Compound, Symmetry, System, Functional, Remark, Result, measured
ZrTe (zirconium monotelluride), P6̄m2, -1.2% [0001] uniaxial strain, r²SCAN, -, strain energy per atom 1.422 meV atom⁻¹; uniaxial stress σ (positive in tension) -1.621 GPa, -
wurtzite zinc(II) selenide, -, -, PET-OMat-S (machine-learned potential), -, "Tr(κL)/3 at room temperature 13.82 W/m·K; phonon thermal conductivity perpendicular to the c-axis at room temperature 13.81 W/m·K; lattice thermal conductivity parallel to c (300 K) 13.83 W/m·K; mean phonon thermal conductivity κph at room temperature, excluding phonon-isotope scattering 14.50 W/m·K", "ZnSe (F-43m): thermal conductivity 18 W/(m K) (300 K, CVD material), thermal conductivity 18 W/(m K) (polycrystal, CVD); ZnSe (cubic, F-43m): thermal conductivity 18 W/(m K) (single crystal)"
ZrV₂C₃, I4/mmm, -, PET-OMat-S (machine-learned potential), without LO-TO splitting, highest-frequency Γ mode without LO–TO splitting 703 cm-1, -
B1 lead sulphide, -, -, GGA-PBEsol, -, lattice parameter along the a axis 5.903 Å; volumetric mass density 7.727 g/cc; average nearest-neighbor distance ⟨dNN⟩ 2.951 Å; shortest S–X distance (X in the first shell) 2.951 Å; maximum first-shell bond length around sulfur 2.951 Å, "a = 5.936 Å (galena), density 7.61 g/cm³ (cubic)"
scheelite-type barium tungsten oxide, -, -, GGA-PBEsol, -, elastic stiffness c44 26.66 GPa; maximum phonon frequency at Γ (simulation cell) 916.5 cm-1; Voigt-Reuss-Hill Poisson ratio ν_VRH 0.325; longitudinal wave velocity of the polycrystalline aggregate 3.863 km/s; aggregate shear-wave velocity VS 1.969 km/s; elastic Debye temperature θD 258.3 K, -
zinc-blende cadmium(II) telluride, -, biaxially strained by -2% in the (001) plane, LAK, without LO-TO splitting, highest-frequency Γ mode without LO–TO splitting 131 cm-1, unstrained CdTe (F-43m): highest zone-centre phonon 141 cm⁻¹ (Raman scattering)
TiLi₂Al, Fm3̄m, -, optB88-vdW, -, electronic DOS in a window of about ±0.2 eV centered on the Fermi energy 0.607 states/eV per atom; average Fermi velocity 3.194 10⁵ m/s; G_Hill 45.18 GPa; polycrystalline Young's modulus (Hill) 107.9 GPa; elastic stiffness c11 88.36 GPa; elastic stiffness c12 43.87 GPa, -
magnesite (magnesium carbonate), R3̄c, biaxially strained by -0.5% in the (0001) plane, GGA-PBEsol, -, "lowest q = 0 optical phonon frequency ν_opt (minus sign if imaginary) 213.5 cm-1; Tr(κL)/3 at room temperature 16.45 W/m·K; phonon thermal conductivity perpendicular to the c-axis at room temperature 16.41 W/m·K; lattice thermal conductivity parallel to c (300 K) 16.52 W/m·K; mean phonon thermal conductivity κph at room temperature, excluding phonon-isotope scattering 16.78 W/m·K", "unstrained MgCO3 (R-3c): thermal conductivity 7.32 W/(m K) (polycrystal, 99% dense, 308 K, steady state); unstrained MgCO3 (magnesite, R-3c): thermal conductivity 5.82 W/(m K) (298 K, natural), thermal conductivity 5.83 W/(m K)"
tetragonal caesium superoxide, I4/mmm, "ε_biax = +3% in the (110) plane, all other strains zero", r²SCAN, -, calculated electronic band gap 0.00 eV, -
CuBaAs, P6̄m2, -, GGA-PBEsol, -, volumetric mass density 6.329 g/cc; average nearest-neighbor distance ⟨dNN⟩ 2.764 Å; lattice parameter along the a axis 4.266 Å; lattice constant c 4.591 Å; average Cu-site bond length (3 nearest neighbors) 2.463 Å, -
RhCuAg₂, P4/mmm, -, GGA-PBEsol, -, intraband plasma energy for polarisation parallel to the basal plane 6.376 eV; ωp ∥ c 4.864 eV; direction-averaged ρλ 7.780 10⁻¹⁶ Ω m²; in-plane ρ0 × λ (⊥ c) 6.483 10⁻¹⁶ Ω m²; c-axis resistivity–mean free path product 12.97 10⁻¹⁶ Ω m²; Voigt-Reuss-Hill Poisson ratio ν_VRH 0.356, -
Li₄HCl₃, Pm3̄m, -, PBE+D3(BJ), -, directionally averaged hole effective mass (harmonic mean) 1.532 m₀, -
ZnTe, F-43m, -, PBE0@PBE, -, calculated electronic band gap 2.89 eV, "band gap 2.26 eV (cubic, 300 K)"
B1 calcium monoselenide, -, at a pressure of 2 GPa, GW (G0W0 from PBE), -, calculated minimum vertical band gap 4.548 eV, CaSe (Fm-3m) at ambient pressure: smallest direct gap 4.9 eV (at an unstated temperature)
ZnLa, Pm3̄m, at the lattice parameters of MgLa, MACE-MPA-0 (machine-learned potential), -, bulk modulus B0 30 GPa, -
bcc tantalum metal, -, at a pressure of 3 GPa, GGA-PBEsol, -, volume 17.4 A^3/atom, Ta (Im-3m) at ambient pressure: volume 18.06 Å³/atom (diffraction)